Simulation summary

1. chalcopyrite CuGaSe2 in I-42d: HISS calculated HISS band gap 1.88 eV, offset of the lowest direct gap above the band gap calculated with HISS 0.00 eV [observed: band gap 1.63 eV]
2. chalcopyrite CuBS2: HISS calculated HISS band gap 3.23 eV, offset of the lowest direct gap above the band gap calculated with HISS 0.00 eV [observed: band gap 3.61 eV (powder, UV-Vis diffuse reflectance)]